Simulation summary

Task: estimate the GLLB-SC result for Hf2TiSiO8 in P2/m (remark: doubtful).
Answer: electron effective mass 1.74 m_0

Q: What does PET-OMat-S (machine-learned potential) give for Al$_{5}$N$_{2}$P$_{2}$Bi in I-4m2?
A: The atomic volume is 17.8 Å³/atom.

Q: What does hybrid DFT (HSE06) give for SnMo$_{2}$Se$_{4}$Te$_{2}$ in Cm?
A: The DOS near E$_{F}$ (about ±0.2 eV) is 0.227 states/eV per atom.

Task: estimate the DFT-PBEsol result for CsHgAlP$_{2}$ in C2/m.
Answer: theoretical bandgap energy 0.71 eV

Q: What does r²SCAN+D3(BJ) give for C$_{3}$H$_{20}$N$_{4}$S$_{10}$ in Fmm2 (under 1.5 GPa pressure) (remark: without LO-TO splitting)?
A: The top zone-centre optical mode is 3202 cm^-1.

Task: estimate the r²SCAN+D3(BJ) result for C$_{16}$H$_{8}$Br$_{2}$P$_{2}$O$_{2}$ in P2$_{1}$/c (remark: doubtful: the cells may differ in a second way, such as a distortion that only some of them made, so their differences needn't come from the stated change).
Answer: heat of formation -0.07 eV atom⁻¹

Q: What does DFT (r2SCAN) give for Mn7S2Te5 in R3m?
A: The atomic volume is 29.3 Å³/atom.

Q: What does r²SCAN+rVV10 give for CS2 in P42/mnm (at 2 GPa)?
A: The lattice parameter a is 4.872 angstrom, the c-axis length is 5.567 angstrom, the volumetric mass density is 1.913 g/cm3, the nearest-neighbor distance averaged over all atoms is 1.548 angstrom and the mean distance between the S site and its first-shell neighbors is 1.548 angstrom.
In experiments on CS2 (phase not stated) at ambient pressure, the density is 1.5539 g/cm³ (157.5 K).

Task: estimate the MACE-MPA-0 (machine-learned potential) result for LiLa$_{2}$FeO$_{6}$ in R-3 ((11-20)-plane biaxial strain: -3%) (remark: not the ground state).
Answer: atomic volume 11.4 Å³/atom

Q: What does HSE06@PBE give for InAl2P3 in Imm2 (on the lattice of InAl2As3)?
A: The theoretical minimum direct band gap is 2.138 eV.

Q: What does MACE-MPA-0 (machine-learned potential) give for Mg$_{2}$Mn$_{3}$S$_{2}$Te$_{3}$ in R3m?
A: The VRH shear modulus G is 13.56 GPa, the Young's modulus E in the Hill approximation is 36.47 GPa, the elastic stiffness coefficient c$_{11}$ is 61.23 GPa, the elastic stiffness coefficient c$_{12}$ is 27.85 GPa, the elastic stiffness coefficient c$_{13}$ is 25.79 GPa and the elastic stiffness coefficient c$_{33}$ is 71.44 GPa.

Task: estimate the DFT (r2SCAN) result for HfPdAgAl in P-42m (remark: doubtful).
Answer: energy relative to the F-43m ordering 3.709 meV/atom

Q: What does r²SCAN50 give for MnZnF4 in Pnc2 (remark: not the ground state)?
A: The theoretical bandgap energy is 8.35 eV.

Task: estimate the r²SCAN+D3(BJ) result for SbPOCl8 in Pnma (at 1 GPa).
Answer: maximum distance from Sb to its first-shell neighbors 2.390 angstrom and volume change -6.811 %

Q: What does DFT (LDA) give for A15 Cr$_{3}$Ir (under 15 GPa pressure)?
A: The atomic volume is 11.3 Å³/atom.
Experimentally, Cr3Ir (Pm-3n) at ambient pressure has a volume of 12.85 Å³/atom (diffraction).

Task: estimate the vdW-DF-cx result for Sn2PtS6 in C2/m (-1.5% biaxial strain in the (001) plane, other dimensions held).
Answer: theoretical minimum direct band gap 1.585 eV

Task: estimate the r²SCAN+rVV10 result for Zn$_{3}$Al$_{2}$S$_{5}$Se in R3.
Answer: hole effective mass (harmonic mean over directions) 1.271 m_0

Q: What does r²SCAN+D3(BJ) give for CuC6F5 in Cmcm?
A: The atomic volume is 11.7 Å³/atom.

Q: What does DFT-PBEsol give for MgFe$_{2}$O$_{3}$ in Immm?
A: The magnetic moment is 1.33 μ_B/atom.

Q: What does DFT (r2SCAN) give for KAuSe in Cmcm?
A: The atomic volume is 30.0 Å³/atom.
Measurements on it find a volume of 29.27 Å³/atom (diffraction).

Q: What does hybrid DFT (HSE06) give for In2Ga2BAs5 in R3m (-4.5% biaxial strain in the (0001) plane)?
A: The theoretical bandgap energy is 0.00 eV.

Q: What does DFT (r2SCAN) give for W$_{2}$CoPt$_{2}$Ni in P4mm (same cell size and shape as Fe$_{2}$CoPt$_{2}$Ni)?
A: The DOS near E$_{F}$ (about ±0.2 eV) is 0.643 states/eV per atom, the spin polarisation near the Fermi level is -13.06 %, the VRH shear modulus G is 166.6 GPa, the Young's modulus E in the Hill approximation is 435.7 GPa, the elastic stiffness coefficient c$_{11}$ is 652.5 GPa and the elastic stiffness coefficient c$_{12}$ is 173.7 GPa.

Task: estimate the DFT-PBEsol result for NaCN (sodium cyanide) in Cc (under 0.5 GPa pressure).
Answer: atomic volume 15.8 Å³/atom

Task: estimate the PBEsol+DMFT result for MnFe$_{2}$SiGe in Pmma.
Answer: largest screened d-shell local moment in the paramagnetic phase 2.939 μB and maximum short-time (τ = 0) d-shell moment 3.235 μB